First-principles data

rhombohedral CdMn4S5 (space group R-3m)
functional: MACE-MPA-0 (machine-learned potential)
volume: 17.9 Å³/atom

orthorhombic BiTaF8 (space group Cmmm), pressurized to 1.5 GPa
functional: LDA
electron effective mass: 1.07 m_e

Sr2HfSnO6 (space group P4/m), +1.6% uniaxial strain along [100]
functional: GGA-PBE
volume: 14.0 Å³/atom

orthorhombic HfZrSi4 (space group Amm2)
functional: GGA-PBEsol
remark: doubtful: it includes the strain energy of another functional's geometry
formation energy: -0.73 eV/atom

ZrTiS6, two-dimensional crystal
functional: LDA
remark: doubtful
electron affinity: 5.44 eV

monoclinic MgMo4Al (space group C2/m), +1.2% (001) biaxial strain
functional: PET-OMat-S (machine-learned potential)
energy relative to the unstrained cell: 3.065 meV/atom
mean in-plane stress, positive in tension: 2.496 GPa

hexagonal Sr3SeTe2 (space group P-6m2)
functional: GGA-PBEsol
calculated smallest direct gap: 2.333 eV

trigonal Mo2Se3Te (space group P3m1), -1.5% (0001) biaxial strain
functional: PBE+D3(BJ)
lattice constant a: 3.281 Å
lattice constant c: 13.05 Å
density: 7.595 g/cm³
mean distance to the nearest neighbour: 2.553 Å
shortest distance from Mo to its first shell of neighbours: 2.518 Å
longest distance from Mo to its first shell of neighbours: 2.698 Å

Ag2O3 (space group Fdd2), +1.6% uniaxial strain along [001]
functional: GGA-PBE
lattice constant a: 10.55 Å
lattice constant b: 12.89 Å
lattice constant c: 3.912 Å
density: 6.587 g/cm³
mean distance to the nearest neighbour: 2.002 Å
shortest distance from Ag to its first shell of neighbours: 1.980 Å
experiment: Ag2O3 (Fdd2): a = 10.49, b = 12.869, c = 3.664 Å (diffraction, on the paper's own axes); unstrained Ag2O3 (Fdd2): density = 7.084 g/cm³

ZnSn3O4 (space group P4mm), at 1.5 GPa
functional: rVV10
electron effective mass: 0.57 m_e

InGa3Al2N6 (space group P3m1)
functional: PET-MAD-S 1.6 (machine-learned potential)
shear modulus (Hill average): 97.79 GPa
Young's modulus (Hill average): 248.9 GPa
elastic constant C11: 324.9 GPa
elastic constant C12: 120.5 GPa
elastic constant C13: 98.10 GPa
elastic constant C33: 361.4 GPa

orthorhombic AuSi2N3 (space group Cmc2_1), -1.2% (100) biaxial strain
functional: GGA-PBEsol
electron effective mass: 1.47 m_e

LuNbS4 (space group I-4m2)
functional: GGA-PBEsol
volume: 23.0 Å³/atom

hexagonal MoReSe4 (space group P-6m2)
functional: rev-vdW-DF2
density of states within about 0.2 eV of the Fermi level: 0.592 states/eV per atom
spin polarisation near the Fermi level: 9.98 %
largest spin moment on one atom: 0.285 μB

Al2SeS, two-dimensional crystal, in-plane ε_xx = ε_yy = +3%
functional: LDA
calculated smallest direct gap: 2.525 eV

cubic Mg3Ni20P6 (space group Fm-3m)
functional: GGA-PBE
volume: 11.7 Å³/atom

Pd (space group Fm-3m)
functional: GGA-PBEsol
density of states within about 0.2 eV of the Fermi level: 2.127 states/eV per atom
mean Fermi velocity: 2.997 10⁵ m/s
shear modulus (Hill average): 53.13 GPa
Young's modulus (Hill average): 146.8 GPa
Poisson's ratio (Hill average): 0.381
longitudinal speed of sound in a polycrystal: 4.767 km/s
experiment: shear modulus = 43 GPa (polycrystal, coarse-grained, fully dense), Young's modulus = 124 GPa (in tension), Poisson's ratio = 0.39 (fcc), longitudinal speed of sound = 4540 m/s (fcc, 293 K)

orthorhombic Mg2Cd3ZnTe6 (space group C222), uniaxially strained by +1% along [100]
functional: GGA-PBE
hole mass (harmonic mean over directions): 0.265 m_e
energy relative to the unstrained cell: 0.245 meV/atom
uniaxial stress, positive in tension: 0.254 GPa

titanium aluminium carbide 312 MAX phase, -1% (0001) biaxial strain
functional: GGA-PBEsol
volume: 12.2 Å³/atom

indium monoantimonide-I
functional: GGA-PBE
lattice constant a: 6.636 Å
density: 5.378 g/cm³
mean distance to the nearest neighbour: 2.873 Å
shortest distance from Sb to its first shell of neighbours: 2.873 Å
longest distance from Sb to its first shell of neighbours: 2.873 Å
experiment: a = 6.479 Å (zincblende), density = 5.77 g/cm³ (300 K)

hexagonal Au4InBi (space group P-6m2)
functional: GGA-PBEsol
density: 15.30 g/cm³
mean distance to the nearest neighbour: 2.827 Å
lattice constant a: 4.901 Å
lattice constant c: 5.800 Å
mean distance from the Au site to its first shell of neighbours: 3.016 Å

tetragonal SrIn2Ag (space group P4/mmm), under uniaxial strain of +3% in the [100] direction, other dimensions fixed
functional: r²SCAN
calculated band gap: 0.00 eV

Ge4SnSe5 (space group R-3m)
functional: MACE-MPA-0 (machine-learned potential)
lowest optical phonon at the zone centre (negative if imaginary): -31.08 cm⁻¹

CuAu-I ordered InGaAs2, +1.5% (001) biaxial strain
functional: SevenNet-l3i5 (machine-learned potential)
volume: 27.1 Å³/atom